DFT results

According to DFT (LDA), a 2D slab of InBr (remark: doubtful: it includes the strain energy of another functional's geometry) has a ΔH<sub>f</sub> of -0.67 eV/atom.

At the rev-vdW-DF2 level, Sn<sub>8</sub>SSe<sub>4</sub>Te<sub>3</sub> [Pm, #6] shows a mean atomic volume of 28.9 Å³ per atom.

Experimentally, unstrained AlP (zincblende, F-43m) has a smallest direct gap of 3.58 eV (300 K). According to GW (G0W0 from PBE), wurtzite AlP [P63mc] (+2% uniaxial strain along [1-100], other dimensions held) has a calculated E<sub>g</sub> (direct) of 3.107 eV.

According to PBEsol+D3(BJ), AgCuAl [C2/m] (+3% biaxial strain in the (001) plane) has an electronic density of states near the Fermi level (within about 0.2 eV) of 0.240 states/eV per atom.

At the DFT-PBE level, ZrNbP [Pnma] shows a calculated band gap of 0.00 eV.

According to rVV10, GaAlB<sub>2</sub>As<sub>4</sub> [Pmm2, #25] (remark: without LO-TO splitting) has a maximum zone-center phonon frequency (no LO-TO splitting) of 754 cm^-1.

According to PBEsol+D3, Ba6GaN5 [P63/mcm] (remark: doubtful: it includes the strain energy of another functional's geometry) has a ΔH<sub>f</sub> of -0.83 eV/atom.

According to r2SCAN+D3(BJ), GaAl<sub>2</sub>SbAs<sub>2</sub> [I-4m2, #119] (at 6 GPa) has a reciprocal of the direction-averaged inverse hole effective mass of 0.221 m₀.

According to PBE+D3(BJ), SnW<sub>2</sub>MoS<sub>8</sub> [P3m1, #156] (-2% uniaxial strain along [11-20]) has an electronic density of states near the Fermi level (within about 0.4 eV) of 0.089 states/eV per atom, an E(ε) − E(0) of 4.657 meV atom⁻¹ and a σ (uniaxial, tension positive) of -3.938 GPa.

According to DFT-PBEsol, MgBeO2 [P3m1] has an electron effective mass of 0.41 m₀.

At the EAM (force field) level, PdAg<sub>3</sub> [I4/mmm, #139] (+3% uniaxial strain along [001], other dimensions held) shows an E(ε) − E(0) of 5.522 meV atom⁻¹ and a σ (uniaxial, tension positive) of 3.473 GPa.

According to DFT-PBEsol, TiCo<sub>2</sub>Ta [P4/mmm, #123] (remark: not the ground state) has a mean atomic volume of 13.3 Å³ per atom.

According to HSE06@PBE, SnHf<sub>3</sub>O<sub>8</sub> [Immm, #71] has a calculated band gap of 4.56 eV.

At the DFT-PBEsol level, ordered HgBr<sub>0.5</sub>I<sub>0.5</sub> [I4mm, #107] (+2% biaxial strain in the (110) plane) shows a minimum optical phonon frequency ω<sub>min</sub> at the Γ point (imaginary modes negative) of 20.70 cm^-1, a relative permittivity ε<sub>r</sub> (electronic contribution, averaged over directions) of 7.565 and a long-wavelength index of refraction (isotropic average) of 2.750.

According to DFT-PBE, ordered Ge<sub>0.2</sub>Si<sub>0.8</sub>C [R3m, #160] has a reciprocal of the direction-averaged inverse hole effective mass of 0.583 m₀.

Experiment gives ZnSnO3 (R-3) a band gap of 3.7 eV (powder, optical absorption). According to DFT (r2SCAN), ZnSnO<sub>3</sub> [Cm, #8] (remark: doubtful: the gap is so narrow that the bands may be crossed or inverted) has a calculated E<sub>g</sub> (direct) of 0.103 eV.

According to MACE-MPA-0 (machine-learned potential), AuCuO [Cmme, #67] (remark: doubtful: it relaxed to a cell whose proportions differ from the given one's by over 8%) has a maximum phonon frequency at Γ (simulation cell) of 545.3 cm^-1.

At the DFT-PBEsol level, a 2D slab of Sb<sub>2</sub>Te<sub>3</sub> (+3% biaxial strain in its plane) shows an E(ε) − E(0) of 12.86 meV atom⁻¹ and a mean in-plane 2D stress (positive = tensile) of 2.109 N/m.

According to DFT-PBEsol, ordered In0.5Ga0.5AlO3 [R3] (ε_biax = -3.6% in the (10-10) plane, all other strains zero) has an electron effective mass of 0.34 m₀.

According to DFT-PBEsol, InGaO<sub>3</sub> [R32, #155] (+0.5% biaxial strain in the (0001) plane) has an E(ε) − E(0) of 0.557 meV atom⁻¹ and an average in-plane stress (tensile positive) of 1.851 GPa.

At the rev-vdW-DF2 level, MoVS4 [P-6m2] (at 0.5 GPa) shows an electronic density of states near the Fermi level (within about 0.2 eV) of 0.347 states/eV per atom, a spin polarization near the Fermi level of -35.30 % and a highest spin magnetic moment among all atomic sites of 0.653 μB.

At the DFT-PBEsol level, InGa<sub>4</sub>AlP<sub>6</sub> [R3, #146] (+2% biaxial strain in the (0001) plane) shows a minimum optical phonon frequency ω<sub>min</sub> at the Γ point (imaginary modes negative) of 69.23 cm^-1.

At the DFT-PBE level, In<sub>7</sub>P<sub>4</sub>As<sub>2</sub>Sb [Cm, #8] (remark: doubtful: it includes the strain energy of another functional's geometry) shows a ΔH<sub>f</sub> of -0.21 eV/atom.

In the lab, ZnS (F-43m) shows a formation enthalpy of -206.1 kJ/mol. According to PBE+D3, hexagonal ZnS (started as wurtzite) has a ΔH<sub>f</sub> of -0.88 eV/atom.

According to DFT (r2SCAN), TiMoN [C2, #5] has a ΔH<sub>f</sub> of -0.92 eV/atom.

According to HSEsol, a sheet of HfSe2 has an EA of 4.89 eV.

According to DFT (r2SCAN), marcasite-type OsP<sub>2</sub> (remark: doubtful) has a relative permittivity ε<sub>r</sub> (electronic contribution, averaged over directions) of 16.18 and a long-wavelength index of refraction (isotropic average) of 4.022.

At the DFT-PBEsol level, W<sub>2</sub>MoCrN<sub>4</sub> [P-3m1, #164] (remark: doubtful) shows a mean atomic volume of 9.5 Å³ per atom.

According to DFT-PBEsol, ScZrRu<sub>3</sub>Ni<sub>3</sub> [P-4m2, #115] (+1.6% uniaxial strain along [110], other dimensions held) has an electronic density of states near the Fermi level (within about 0.2 eV) of 1.025 states/eV per atom, an E(ε) − E(0) of 3.273 meV atom⁻¹ and a σ (uniaxial, tension positive) of 4.979 GPa.

At the DFT-PBEsol level, TaVN<sub>2</sub> [Pmm2, #25] (-2% uniaxial strain along [100]) shows an electronic density of states near the Fermi level (within about 0.2 eV) of 0.113 states/eV per atom.

According to DFT-PBEsol, In<sub>5</sub>GaN<sub>6</sub> [P3m1, #156] (-1% uniaxial strain along [11-20]) has an E(ε) − E(0) of 0.752 meV atom⁻¹ and a σ (uniaxial, tension positive) of -1.571 GPa.

At the DFT-PBE level, InBSF4 [F-43m] shows a crystallographic density D<sub>x</sub> of 4.120 g/cm3, a mean distance to the closest neighbouring atom of 1.868 Å, a cell parameter a of 7.222 Å and a mean distance d<sub>avg</sub> of the 20 nearest atoms from the S site of 3.034 Å.